First-principles data

compound; space group; system; theory; remark; result; measured
Al2 Be1 O4; Pnma, orthorhombic; -; optB86b-vdW; -; "C33 498 GPa; C44 139 GPa; C66 139 GPa"; -
InVO4-III; -; -; optB86b-vdW; -; calculated bandgap 3.0 eV; -
C2 La1 Ni1; Amm2, orthorhombic; -; HSEsol; -; ΔEf -0.3 eV per atom; -
δ-TiH2; Fm-3m; -; r2SCAN+D4; -; ΔEf -0.6 eV per atom; formation enthalpy -140 kJ/mol
CsCl-type NH4Cl; P-43m, cubic; -; r2SCAN0; -; ΔEf -0.7 eV per atom; NH4Cl (solid, Pm-3m): formation enthalpy -315.4 kJ/mol (298 K)
rhombohedral Bi2Te3; R-3m, rhombohedral; -; HSEsol; -; Debye temperature (ΘD) 157 K; Debye temperature 155.5 K
Co2 Si1 Ti1; Fm-3m, cubic; -; HSE; -; net magnetic moment μ 0.5 μB per atom; saturation moment per atom 0.49 μB (L2_1 Heusler, 5 K, SQUID magnetometry)
delafossite LaCuO2; R-3m; -; revPBE+D3; without LO-TO splitting; highest phonon wavenumber at q = 0 (without LO–TO splitting) 631 1/cm; highest zone-centre phonon 652 cm⁻¹ (3-layer polytype, powder, Raman)
As2 Cd4 I3; Pa-3, cubic; on the r2SCAN+rVV10 structure; r2SCANh; -; calculated minimum vertical gap between the valence and conduction bands 2.37 eV; -
hcp Tb; -; -; optB86b-vdW; -; bulk modulus K 42 GPa; bulk modulus 39.9 GPa (α, hcp, isothermal)
sursassite (Mn2Al3Si3O11(OH)3); -; -; BLYP; -; "unit-cell edge length a 8.848 Å; b lattice parameter 5.858 Å; unit-cell parameter c 9.879 Å; angle β between lattice vectors a and c 109.69 °"; -
L10 FePt; P4/mmm; -; HSE; in its own antiferromagnetic order; net magnetic moment μ 0.0 μB per atom; net moment 1.7 μB/atom
Ca3 Li1 O6 Os1; R-3c, rhombohedral; -; HSE; -; Debye temperature (ΘD) 494 K; -
CaCu5-type LaNi5; P6/mmm, hexagonal; -; optB88-vdW; -; "C33 259 GPa; C44 60.2 GPa; C66 46.0 GPa"; C33 230 GPa (hexagonal), C44 59.9 GPa (hexagonal)
L12 ScRh3; -; -; PET-OMat (a learned potential that was trained on PBE), at its own relaxed structure and not DFT's; -; ΔEf -0.6 eV per atom; formation enthalpy -207 kJ/mol, or -0.536 eV per atom (give or take 0.015, by direct synthesis calorimetry)
spinel Sn3N4; Fd-3m, cubic; on the r2SCAN structure; B3LYP; -; calculated minimum vertical gap between the valence and conduction bands 1.93 eV; band gap 1.6 eV (γ, spinel, direct, approximate)